{"compound": "zirconium(III) nitride", "space_group": "#194", "method": "r2SCAN", "average volume per atom [Å³ per atom]": 12, "experiment": "ZrN (Fm-3m): volume 11.99 Å³/atom (diffraction)"}
{"compound": "Zr6MnTe2", "space_group": "P-62m", "method": "PBE", "magnetization M [μB per atom]": 0.2}
{"compound": "AuSe₂ (gold selenide)", "space_group": "#58", "method": "r2SCAN", "average DOS within approximately ±0.2 eV of the Fermi level [states/eV per atom]": 0.469}
{"compound": "Fe-Co-Pd-Ni compound Fe₆CoPdNi₂", "space_group": "#99", "system": "+1.5% strain applied along the [100] axis", "method": "PBEsol", "average volume per atom [Å³ per atom]": 11}
{"compound": "GaGe2SbTe5", "space_group": "P3m1", "method": "rev-vdW-DF2", "average volume per atom [Å³ per atom]": 28}
{"compound": "YSc₂N₃ (yttrium scandium nitride)", "space_group": "#71", "method": "PBE", "Voigt–Reuss–Hill shear modulus [GPa]": 135.9, "E_Hill [GPa]": 326.2, "Poisson's ratio (Voigt–Reuss–Hill average)": 0.200, "aggregate compressional wave velocity VP [km s⁻¹]": 8.655, "polycrystalline transverse sound velocity [km s⁻¹]": 5.301, "Debye temperature from elastic constants [K]": 748.1}
{"compound": "WTiSSe₃", "space_group": "#156", "method": "WC", "average DOS within approximately ±0.2 eV of the Fermi level [states/eV per atom]": 0.249}
{"compound": "chalcopyrite magnesium silicon diphosphide", "space_group": "#122", "system": "(001) in-plane biaxial strain of -1.5%", "method": "PET-OMAD-S (machine-learned potential)", "strain energy [meV per atom]": 1.921, "direction-averaged in-plane stress σip (positive for tension) [GPa]": -1.008}